First-principles data

Crystal; Space group; Case; Functional; Remark; Result; expt.
Sn2GeSi9; #156; +2.4% uniaxial strain along [0001]; DFT-PBEsol; -; mean atomic volume 22.6 A^3/atom; -
BaCu2O2; #141; +4.5% shear strain between [001] and [100]; DFT-HSE06; -; calculated direct band gap 2.555 eV; -
FeMo2Mn; #216; -; DFT-r2SCAN; -; calculated band gap Eg 0.00 eV; -
La3CuNi; #63; -; HSE12s; -; mean atomic volume 27.1 A^3/atom; -
SrRu2BGe2; #123; -; vdW-DF-C09; -; electronic density of states near the Fermi level (within about 0.2 eV) 0.359 states/eV per atom; -
La2Pt; I4/mcm; -; vdW-DF-cx; -; electronic density of states near the Fermi level (within about 0.2 eV) 1.172 states/eV per atom; -
Cs2MgH4; #139; +1.6% uniaxial strain along [100]; DFT-HSE06; -; "calculated direct band gap 4.174 eV; strain energy per atom 0.477 meV atom⁻¹; σ (uniaxial, tension positive) 0.477 GPa"; -
Al2B; #164; -; DFT-HSE06; -; mean atomic volume 12.7 A^3/atom; -
AgCuCdSiTe4; I-4; +2% biaxial strain in the (110) plane; SevenNet-l3i5 (machine-learned potential); -; mean atomic volume 31.1 A^3/atom; -
CaFe2Al3; #123; -; DFT-PBEsol; doubtful: it relaxed to a cell whose proportions differ from the given one's by over 8%; "electronic density of states near the Fermi level (within about 0.2 eV) 0.905 states/eV per atom; spin polarization P close to the Fermi level -55.77 %; G_VRH 67.31 GPa; Young's modulus (Voigt–Reuss–Hill average) 166.2 GPa; single-crystal elastic constant C11 165.3 GPa; single-crystal elastic constant C12 84.18 GPa"; -
Ta5VPd4; #65; -; PET-MAD-S 1.6 (machine-learned potential); -; mean atomic volume 16.3 A^3/atom; -
Ga2Se2Te; #109; -; B3PW91; -; mean atomic volume 29.7 A^3/atom; volume = 28.26 Å³/atom (diffraction)
BaY2S3; #164; -; DFT-HSE06; doubtful: it includes the strain energy of another functional's geometry; E_f -2.22 eV/atom; -
K2NaGaI4; P2/m; -; PET-OMat-S (machine-learned potential); -; lowest q = 0 optical phonon frequency ν_opt (minus sign if imaginary) 30.92 cm^-1; -
η-AuSn4; #68; -; HSE12s; without LO-TO splitting; highest-frequency Γ mode without LO–TO splitting 141 cm^-1; -
VTa4HfC6; #164; -; PET-OMAD-S (machine-learned potential); -; "G_VRH 170.8 GPa; Young's modulus (Voigt–Reuss–Hill average) 428.0 GPa; single-crystal elastic constant C11 508.8 GPa; single-crystal elastic constant C12 159.8 GPa; single-crystal elastic constant C13 201.6 GPa; single-crystal elastic constant C33 459.0 GPa"; -
LiNi2Au9; #164; -; MACE-MPA-0 (machine-learned potential); -; B0 124 GPa; -
TaRu3Co2; P-6m2; -; DFT-r2SCAN; without LO-TO splitting; highest-frequency Γ mode without LO–TO splitting 263 cm^-1; -
graphite (C); #194; -1% uniaxial strain along [1-100]; rVV10; without LO-TO splitting; highest-frequency Γ mode without LO–TO splitting 1603 cm^-1; unstrained C (graphite, P63/mmc): highest zone-centre phonon = 1588 cm⁻¹ (E2u intralayer mode, IR active, infrared reflectance)
ordered Cs1.5Rb0.5LiP; #6; +3% uniaxial strain along [100]; HSEsol; -; calculated band gap Eg 1.50 eV; -
AuInSn; #31; -; DFT (LDA); -; electronic density of states near the Fermi level (within about 0.4 eV) 0.394 states/eV per atom; -
Mg2FeH6; #225; at 20 GPa; DFT-r2SCAN; -; calculated direct band gap 2.606 eV; -
CuSnCl6; #148; -; DFT-r2SCAN; -; E_f -0.87 eV/atom; -
MoPt3; #139; -; DFT-HSE06; -; "electronic density of states near the Fermi level (within about 0.2 eV) 0.535 states/eV per atom; average electron speed at the Fermi level 5.890 10⁵ m/s"; -
Hf2Zr3Ga; #123; -; DFT-r2SCAN; -; ρ(300 K) 68.2 μΩ cm; -
rhombohedral Al4C3; -; -1% uniaxial strain along [1-100]; PET-OMat-S (machine-learned potential); -; "strain energy per atom 1.010 meV atom⁻¹; σ (uniaxial, tension positive) -2.753 GPa"; -
ZnAlAsS; R3m; -3.6% biaxial strain in the (0001) plane, other dimensions held; WC; -; "strain energy per atom 32.22 meV atom⁻¹; mean biaxial stress (tension positive) -7.234 GPa"; -
ScGaSb2S6; #6; -; DFT-r2SCAN; doubtful: it relaxed to a cell whose proportions differ from the given one's by over 8%; calculated band gap Eg 1.59 eV; -
InGa2NAs2; #8; -; DFT-r2SCAN; -; mean atomic volume 19.9 A^3/atom; -
AlSn3Cu2; #42; -1.2% uniaxial strain along [010]; BEEF-vdW; -; mean atomic volume 20.2 A^3/atom; -
SrCa2Mg6N6; P-31m; -; DFT-PBEsol; -; mean atomic volume 13.5 A^3/atom; -
LaPt2AgSi2; #164; -; DFT-r2SCAN; -; E_f -0.81 eV/atom; -